DFT results

* lanthanum nickel oxide (LaNiO$_{3}$) [Pnma]: r2SCAN+U volume 11 Å³ per atom [observed: LaNiO3 (R-3c): volume = 11.25 Å³/atom (diffraction)]
* intermetallic La$_{2}$Sc$_{3}$In$_{4}$ [P2$_{1}$/c]: r²SCAN volume 28 Å³ per atom
* Ge1 I1 O6 Tl1 [P312]: r²SCAN volume 16 Å³ per atom
* intermetallic Hf$_{6}$VRh$_{5}$ [Pmmn]: r²SCAN volume 18 Å³ per atom
* C$_{2}$H$_{5}$N$_{5}$ [P2$_{1}$/c]: r2SCAN+rVV10 volume 8 Å³ per atom [observed: volume = 8.71 Å³/atom (293 K, diffraction)]
* strontium iridium germanide (Sr$_{3}$Ir$_{2}$Ge$_{2}$) [Pbcm]: r²SCAN volume 24 Å³ per atom
* intermetallic HfZr$_{9}$Sn$_{2}$ [P4/mmm]: r²SCAN volume 23 Å³ per atom
* barium copper indium fluoride (BaCuInF$_{7}$) [C2/c]: r²SCAN volume 14 Å³ per atom